First-principles data

crystal; symmetry; case; expt.; functional; remark; result
beta-Ag2Te; -; biaxial ε∥ = -3%, (010) plane; unstrained Ag2Te (P21/c): volume = 22.56 Å³/atom (297 K, diffraction); DFT-PBEsol; -; atomic volume 21.3 Å^3/atom
Ga6PAs2Sb3; Pm; in the unit cell of In6PAs2Sb3; -; DFT-PBEsol; -; calculated E_gap 0.00 eV
Ga3PAs2; I-4m2; in the unit cell of In3PAs2; -; DFT-PBE; doubtful; "VRH shear modulus G 27.58 GPa; E_VRH 54.07 GPa; elastic stiffness coefficient c11 55.49 GPa; elastic stiffness coefficient c12 -4.74 GPa; elastic stiffness coefficient c13 0.75 GPa; elastic stiffness coefficient c33 51.55 GPa"
rock-salt CaS; Fm-3m; -; smallest direct gap = 5.34 eV (NaCl type, single crystal, 2 K, direct gap at X point); PBE0; -; calculated direct gap Eg,dir 5.506 eV
Zn5CoO6; P3m1; -; -; rigid-ion Morse (force field); -; atomic volume 11.7 Å^3/atom
Sn2Ag5Zr; Pmm2; -; -; MACE-MPA-0 (machine-learned potential); -; atomic volume 19.8 Å^3/atom
NaC12; -; isolated sheet; -; DFT-PBEsol; -; work function Φ 3.59 eV
hexagonal close-packed Sr; -; -; Sr (Fm-3m): band gap = 0 eV (a metal, no gap); DFT (LDA); -; calculated E_gap 0.00 eV